Computed values

Compound & Space group & Case & lab value & Theory & Cell volume per atom [Å³ per atom] \\
\hline
orthorhombic SnSi3 & Fmm2, #42 & +1% equibiaxial strain in (001) & - & DFT (LDA) & 24.6 \\
tetragonal RuO2 & P4_2/mnm, #136 & - & volume = 10.45 Å³/atom (diffraction) & DFT (PBE) & 10.7 \\
trigonal InGaAlP3 & P3m1, #156 & - & - & DFT (LDA) & 21.5 \\
rhombohedral ScInN2 & R3m, #160 & -0.8% equibiaxial strain in (0001) & - & DFT (LDA) & 14.4 \\
Ga2AlN3 & P3m1 & - & - & MACE-MPA-0 (machine-learned potential) & 11.3 \\
NiAs-type RhTe & - & - & volume = 19.51 Å³/atom (diffraction) & DFT (PBE) & 20.4 \\
perovskite BaSnO3 & - & - & volume = 13.87 Å³/atom (diffraction) & rigid-ion Morse (force field) & 14.0 \\
orthorhombic In & Cmce, #64 & - & In (I4/mmm): volume = 25.49 Å³/atom (diffraction) & PBE+D3 & 29.8 \\
NaO4Re & I41/a & - & - & DFT (PBE) & 15.0 \\
tetragonal MgHgS2 & P-4m2, #115 & +2% equibiaxial strain in (001) & - & DFT (LDA) & 23.2 \\
tetragonal TiAlRu2 & P4/mmm, #123 & - & - & MACE-MPA-0 (machine-learned potential) & 14.1 \\
cubic Tl2NaRhF6 & Fm-3m, #225 & - & volume = 15.49 Å³/atom (diffraction) & PET-OMat-S (machine-learned potential) & 16.2 \\
tetragonal BeZn2Se3 & I-4m2, #119 & - & - & DFT (LDA) & 19.8 \\
cubic SrF2 & - & - & volume = 15.54 Å³/atom (diffraction) & PBEsol+D3(BJ) & 15.6 \\
wurtzite InN & - & pressurized to 3 GPa & InN (P63mc) at ambient pressure: volume = 15.39 Å³/atom (diffraction) & GFN1-xTB (tight binding) & 16.8 \\
tetragonal Na2HgI4 & P-42m, #111 & - & - & DFT (PBEsol) & 42.1 \\
δ-WC & - & +2% equibiaxial strain in (0001) & unstrained WC (P-6m2): volume = 10.38 Å³/atom (diffraction) & DFT (r2SCAN) & 10.8 \\
TaMo2 & I4/mmm & - & - & DFT (PBE) & 16.5 \\
w-AlN & - & +2% equibiaxial strain in (0001) & unstrained AlN (P63mc): volume = 10.43 Å³/atom (diffraction) & MEAM (force field) & 10.6 \\
ZrTa2C3 & Immm & - & - & DFT (PBE) & 11.7 \\
hexagonal BaAlSi & P-6m2, #187 & - & - & DFT (r2SCAN) & 27.9 \\
cubic TiO2 & Fm-3m, #225 & - & TiO2 (P42/mnm): volume = 10.39 Å³/atom (diffraction) & DFT (r2SCAN) & 9.2 \\
cubic BeTe & F-43m, #216 & - & - & r²SCAN+SOC & 22.7 \\
C11b TaNi2 & - & +2% uniaxial deformation along [110] & unstrained TaNi2 (I4/mmm): volume = 13.23 Å³/atom (diffraction) & PET-MAD-S 1.6 (machine-learned potential) & 13.1 \\
NaMgAs & P4/nmm & - & volume = 23.26 Å³/atom (diffraction) & PET-OMat-S (machine-learned potential) & 23.4 \\
cubic ZnO & F-43m, #216 & - & ZnO (P63mc): volume = 11.80 Å³/atom (diffraction) & revTPSS & 11.9 \\
rock-salt SnTe & - & - & volume = 31.55 Å³/atom (diffraction) & DFT (PBE) & 33.2 \\
WC-type MoC & - & pressurized to 5 GPa & - & DFT (PBE) & 10.2 \\
cubic LaPb3 & Pm-3m, #221 & pressurized to 4 GPa & LaPb3 (Pm-3m) at ambient pressure: volume = 30.16 Å³/atom (diffraction) & DFT (PBEsol) & 27.3 \\
rhombohedral ZnGeN2 & R-3m, #166 & -2.4% equibiaxial strain in (0001) & unstrained ZnGeN2 (Pna21): volume = 11.40 Å³/atom (diffraction) & DFT (PBEsol) & 9.1 \\
CuGaSe2 & R-3m & - & CuGaSe2 (I-42d): volume = 21.76 Å³/atom (293 K, diffraction) & MACE-MPA-0 (machine-learned potential) & 23.4 \\
tetragonal HfZrN2 & P4/mmm, #123 & - & - & DFT (PBEsol) & 11.6 \\